Computed values

cubic Mg2Si (Fm-3m), -1.2% uniaxial strain along [111]
functional: rSCAN
calculated Eg (direct): 2.413 eV
experiment: unstrained Mg2Si (fluorite, Fm-3m): smallest direct gap = 2.1 eV (Γ15 to Γ1 transition, from optical spectra)

cubic GaRh (P2_13)
functional: PET-OMAD-S (machine-learned potential)
volume per atom: 14 Å3/atom
experiment: GaRh (Pm-3m): volume = 13.55 Å³/atom (diffraction)